DFT results

| Compound | Symmetry | Method | Remark | Result | measured |
|---|---|---|---|---|---|
| NbRh | P4/mmm | PBEsol | - | unit-cell parameter a 2.827 Å; cell parameter along the c axis 3.831 Å; ρ 10.62 g/cc; mean nearest-neighbor separation 2.768 Å | a = 2.842, c = 3.809 Å (diffraction) |
| Cs4Ge2Cl4IBr3 | Amm2 | MGGAC | doubtful | optical extinction coefficient at a wavelength of 193 nm 0.459 | - |
| Al3N2P | Cmc21 | PBEsol | - | average volume per atom 13 A^3/atom | - |
| Sr2NiAu | P63/mmc | r²SCAN | - | average volume per atom 32 A^3/atom | - |
| Mg2NiAu3Zn10 | Cm | r²SCAN | - | E_f -0.2 eV atom⁻¹ | - |
| TiIrCuIn | F-43m | LDA | - | D(E) averaged from about 0.2 eV below to about 0.2 eV above E_F 0.835 states/eV per atom; mean Fermi velocity ⟨v_F⟩ 2.906 10⁵ m/s | - |
| antifluorite K2O | - | PBEsol | - | shear modulus (VRH average) 14.27 GPa; Hill-averaged Young's modulus 37.13 GPa; elastic stiffness coefficient c11 67.38 GPa; elastic stiffness coefficient c12 12.98 GPa; elastic stiffness coefficient c44 8.98 GPa | - |
| TiSn2S4Se2 | P-3m1 | TM | - | computed band gap E_g 0.5 eV | - |